{"compound": "monoclinic barium tellurite", "space_group": "P2₁/m", "method": "HSE06", "theoretical min. direct gap [eV]": 3.89, "theoretical band gap with SOC [eV]": 3.89, "density [g/cm³]": 5.50, "decomposition energy (negative if stable) [meV atom⁻¹]": -28, "measured": "smallest direct gap = 3.8 eV (powder, diffuse reflectance), band gap = 3.7 eV (powder, diffuse reflectance)"}
{"compound": "2H-SnS2", "space_group": "P-3m1", "method": "HSE06", "theoretical min. direct gap [eV]": 2.58, "measured": "smallest direct gap = 2.88 eV (CdI2 type, single crystal, forbidden direct transitions, optical absorption)"}